First-principles data

orthorhombic Rb2RuTaO6 (Imm2) by a test of r2SCAN+rVV10's magnetic order (no splitting calculated) -> mean altermagnetic splitting in HSE06 0.000 eV
RaThBr6 (P42/mcm) by r2SCAN+rVV10 -> magnetic moment 0.0 μB/atom
rhombohedral MgSn2WO6 (R3m) by HSE06 -> theoretical least direct gap 3.07 eV
Sr2CrOsO6 (Pmma) by r2SCAN linear response -> magnon bandwidth by linear response 159 meV, Curie-Weiss temperature by linear response -765 K, magnon speed by linear response 50.8 km/s
sodalite-type Ca4Al6O13 by r²SCAN -> density 2.59 g/cm³, energy above competing phases 38 meV/atom, cohesive energy 6.19 eV/atom [experiment: density = 2.5 g/cm³ (sodalite type, single crystal, directly measured density)]
Cs3NiSiO5 (Cc) by r2SCAN+U -> formation energy -2.0 eV/atom
antifluorite K2PdCl6 by HSE06, on r2SCAN+rVV10's cells -> HSE06 gap's slope with pressure -94.7 meV per GPa
monoclinic LiCoF4 (P2_1/c) by r²SCAN -> largest atomic moment 3.02 μB, magnetisation 0.00 T, lead of parallel spins over the best other order -70 meV per magnetic atom [experiment: ordered moment = 3.62 μB (for Co, at 2 K, by neutron diffraction, on a powder)]
rhombohedral CaMgSn3S8 (R3m) by r²SCAN -> theoretical least direct gap 1.30 eV
PbC6ClF (P1) by r2SCAN+rVV10 -> bulk modulus 81 GPa
rhombohedral YTa2Nb2N5 (R-3m) by PBE -> volume 11 Å³/atom
SrNi3Ge2 (P63/mmc) by r²SCAN -> density 6.83 g/cm³, cohesive energy 4.37 eV/atom, states at Fermi level 0.428 per eV per atom
LuHg2F7 (Imm2) by r²SCAN -> formation energy -2.6 eV/atom
monoclinic CaBeSiO4 (P2_1/c) by r²SCAN -> formation energy -3.2 eV/atom
monoclinic Ag2SnTe3 (Cc) by r2SCAN+rVV10 -> density 6.05 g/cm³, energy above competing phases 39 meV/atom, cohesive energy 3.01 eV/atom
orthorhombic TiMn2Ni3Sb3 (Imm2) by r2SCAN+rVV10 -> density 7.56 g/cm³, energy above competing phases -14 meV/atom, cohesive energy 4.37 eV/atom, states at Fermi level 0.22 per eV per atom
KCuZr2S4 (R-3m) by r²SCAN -> density 4.39 g/cm³, energy above competing phases 152 meV/atom, cohesive energy 4.96 eV/atom, states at Fermi level 0.38 per eV per atom
hexagonal MnFe2As3 (P6_3/mcm) by r²SCAN -> density 6.98 g/cm³, energy above competing phases 61 meV/atom, cohesive energy 3.69 eV/atom, states at Fermi level 0.50 per eV per atom
monoclinic LiAuI2 (C2/m) by r2SCAN+rVV10 -> formation energy -0.6 eV/atom
chalcopyrite CdSnP2 (I-42d) by r2SCAN+rVV10 -> theoretical least direct gap 0.81 eV [experiment: band gap = 1.17 eV (chalcopyrite, 298 K, direct)]
orthorhombic CsAuTe (Cmcm) by HSE06 with spin-orbit coupling -> theoretical band gap 2.4 eV
Li2Mn3O(BO3)2 (Cc) by r²SCAN -> theoretical band gap 2.1 eV
PdS2Br6 (C2) by HSE06 -> theoretical band gap 2.3 eV
NaCuF4 (P21/c) by r²SCAN -> share of F p in the valence edge 77 %
cubic HfRh3C (Pm-3m) by r²SCAN -> volume 14 Å³/atom
orthorhombic AsCl5 (Pmmn) by rev-vdW-DF2 -> formation energy -0.6 eV/atom
Cs3ScSiS5 (C2/m) by HSE06 -> theoretical least direct gap 3.33 eV, density 2.95 g/cm³
SrP (P-62m) by PBE -> magnetic moment 0.0 μB/atom
PrTaO4 (P2/c) by r²SCAN -> density 7.93 g/cm³, energy above competing phases -66 meV/atom
tetragonal Zn3As2 (P-4m2), NM calculation by HSE06 -> theoretical band gap 0.0 eV [experiment: Zn3As2 (I41/acd): band gap = 1.0 eV]
UBeAl (C2/m) by r²SCAN -> magnetic moment 0.0 μB/atom
rhombohedral YPdAu4 (R3m) by r²SCAN -> magnetic moment 0.0 μB/atom